Benchmark for C10H5F3N4S (P-1)

Volume
- calculated, r2SCAN+rVV10: 10.68 Å³/atom
- expt.: 11.54 Å³/atom (293 K, diffraction)